bcc Sc
functional: AM05
computed energy band gap: 0.00 eV
lab value: Sc (phase not stated): band gap = 0 eV (metallic, no gap)

orthorhombic O4VW (Cmmm, #65), alternating spin-up and spin-down (110) planes
functional: HSE06
maximum spin magnetic moment on a single atom: 1.492 μ_B

monoclinic GeMg2N4Sn (Pc, #7), under biaxial strain of -1% in the (001) plane
functional: PBE
unit cell dimension a: 5.332 Å
cell parameter along the b axis: 6.756 Å
lattice constant c: 5.788 Å
density ρ: 4.715 g/cm^3
average nearest-neighbor distance ⟨dNN⟩: 1.977 Å
minimum distance from N to its nearest neighbors: 1.874 Å

rhombohedral AgCoCu2 (R3m, #160)
functional: SevenNet-l3i5 (machine-learned potential)
ΔEf: 0.21 eV per atom

trigonal CaCd2P2 (P-3m1, #164)
functional: PBEsol
unit cell dimension a: 4.246 Å
lattice constant c: 6.928 Å
density ρ: 5.018 g/cm^3
average nearest-neighbor distance ⟨dNN⟩: 2.668 Å
lab value: a = 4.277, c = 7.031 Å (diffraction), density = 4.87 g/cm³ (CaAl2Si2 type, X-ray density, X-ray diffraction)

WMo3SeTe7 (Pm), +2.4% biaxial strain in the (001) plane, other dimensions held
functional: r2SCAN+D3(BJ)
electronic density of states near the Fermi level (within about 0.4 eV): 0.317 states/eV per atom
mean in-plane normal stress in the tension-positive convention: 3.901 GPa

GeO3Zn ilmenite
functional: HSE06@PBE
computed energy band gap: 4.30 eV

trigonal Te
functional: SevenNet-0 (machine-learned potential)
remark: doubtful: it relaxed to a cell whose proportions differ from the given one's by over 8%
second-order elastic constant C11: 14.31 GPa
second-order elastic constant C12: 1.61 GPa
second-order elastic constant C13: -1.17 GPa
second-order elastic constant C33: -0.11 GPa
second-order elastic constant C44: 6.14 GPa
lab value: C11 = 33 GPa, C12 = 8.6 GPa (trigonal, single crystal), C13 = 26 GPa, C33 = 72.2 GPa (single crystal, 295 K, sound velocity), C44 = 31.2 GPa (trigonal, single crystal)

trigonal AgAl6CoCu2 (P3m1, #156), uniaxial strain ε = +1.6% along [0001]
functional: LDA
electronic density of states near the Fermi level (within about 0.2 eV): 0.213 states/eV per atom

orthorhombic Ge2N2O (Cmc21, #36), under biaxial strain of -0.5% in the (001) plane
functional: PBEsol
unit cell dimension a: 9.299 Å
cell parameter along the b axis: 5.756 Å
lattice constant c: 5.133 Å
density ρ: 4.576 g/cm^3
average nearest-neighbor distance ⟨dNN⟩: 1.790 Å
minimum distance from O to its nearest neighbors: 1.766 Å
lab value: Ge2N2O (Cmc21): a = 9.312, b = 5.755, c = 5.105 Å (diffraction, on the paper's own axes)

tetragonal H2SSi (P4/mmm, #123)
functional: rev-vdW-DF2
remark: without LO-TO splitting
ω_max(Γ): 1394 1/cm

orthorhombic AsBIn2P2 (Imm2, #44)
functional: WC
remark: doubtful: the gap is so narrow that the bands may be inverted
me*: 0.27 m0

BiGeSbTe4, two-dimensional (2D) nanosheet, +4% in-plane uniaxial strain perpendicular to the shortest lattice vector
functional: LDA
conduction band minimum below the vacuum level: 4.78 eV

trigonal Be2ScSn2Ta (P-3m1, #164), external pressure of 4 GPa
functional: PBE
electronic density of states near the Fermi level (within about 0.2 eV): 0.279 states/eV per atom

VTaSi2 (R-3m)
functional: MACE-MPA-0 (machine-learned potential)
ΔEf: -0.07 eV per atom

tetragonal AsMo (I41md, #109)
functional: revPBE
computed energy band gap: 0.00 eV

tetragonal BrI2PbTl (P4/mmm, #123)
functional: LDA
me*: 0.12 m0

cubic perovskite AgO3Ta
functional: MACE-MPA-0 (machine-learned potential)
cell volume per atom: 12.9 Å^3/atom
lab value: AgO3Ta (R3c): volume = 12.10 Å³/atom (diffraction)

2H-I2Pb, under biaxial strain of -2.4% in the (0001) plane
functional: HSE06@PBE
computed smallest valence-to-conduction band gap at the same k-point: 2.817 eV
lab value: unstrained I2Pb (P-3m1): band gap = 2.55 eV

orthorhombic ordered MoS0.5Se1.5 (Pmn21, #31), under biaxial strain of -1.6% in the (001) plane
functional: GFN1-xTB (tight binding)
remark: doubtful: it relaxed to a cell whose proportions differ from the given one's by over 8%
me*: 0.97 m0

LiIn2Ge2 (I41/amd)
functional: PET-OMAD-S (machine-learned potential)
second-order elastic constant C11: 45.89 GPa
second-order elastic constant C12: 43.07 GPa
second-order elastic constant C13: 17.54 GPa
second-order elastic constant C33: 28.40 GPa
second-order elastic constant C44: -4.51 GPa

monoclinic AgCu4NiSn2 (Pm, #6), under biaxial strain of +1.6% in the (010) plane
functional: r2SCAN
cell volume per atom: 14.8 Å^3/atom

PbTaTe3 (P63/mmc), at 3 GPa
functional: WC
electronic density of states near the Fermi level (within about 0.2 eV): 0.532 states/eV per atom

hexagonal C2SiW (P63mc, #186), external pressure of 5 GPa
functional: PBEsol
unit cell dimension a: 3.058 Å
lattice constant c: 11.15 Å
density ρ: 8.679 g/cm^3
average nearest-neighbor distance ⟨dNN⟩: 1.916 Å
average W-site bond length (4 nearest neighbors): 2.039 Å

trigonal ordered Ga0.5Al0.5N (P3m1, #156), under biaxial strain of -2.4% in the (11-20) plane
functional: PBE
frequency of the lowest Γ-point optical mode (negative values denote imaginary frequencies): 113.9 1/cm
mean electronic dielectric constant ε∞: 5.103
orientationally averaged refractive index in the long-wavelength limit: 2.259
lab value: Ga0.5Al0.5N (alloy, P63mc): electronic permittivity = 4.4 (film, in the basal plane, infrared ellipsometry)

HfGeSi2O8 (P2)
functional: PBE
ΔEf: -2.46 eV per atom

trigonal ordered Mg0.25Zn0.75O (P3m1, #156), uniaxial strain ε = +4.5% along [0001]
functional: WC
computed smallest valence-to-conduction band gap at the same k-point: 0.987 eV
lab value: Mg0.25Zn0.75O (alloy, wurtzite, P63mc): band gap = 3.8 eV (film, 300 K, optical absorption)

orthorhombic ordered ZrSi0.5Ge0.5 (Pmn21, #31)
functional: TPSS
electronic density of states near the Fermi level (within about 0.2 eV): 0.233 states/eV per atom

GaSc3O6 (R3), -2% biaxial strain in the (0001) plane
functional: r2SCAN
cell volume per atom: 11.0 Å^3/atom

monoclinic ordered Ge0.3Si0.7 (Cm, #8), uniaxial strain ε = -0.8% along [010]
functional: PBE
longest Ge–neighbour distance in the first coordination sphere: 2.453 Å
avg. transverse strain εT: 0.154 %

monoclinic MnPS3 (C2/m, #12), under biaxial strain of +1.6% in the (001) plane
functional: rev-vdW-DF2
maximum spin magnetic moment on a single atom: 4.184 μ_B
energy relative to the unstrained structure: 3.794 meV/atom
mean in-plane normal stress in the tension-positive convention: 1.998 GPa
lab value: unstrained MnPS3 (monoclinic layered, antiferromagnetic, C2/m): ordered moment = 4.43 μB (for Mn, neutron powder diffraction)

trigonal Ge2InSbTe5 (P3m1, #156)
functional: rVV10
cell volume per atom: 31.5 Å^3/atom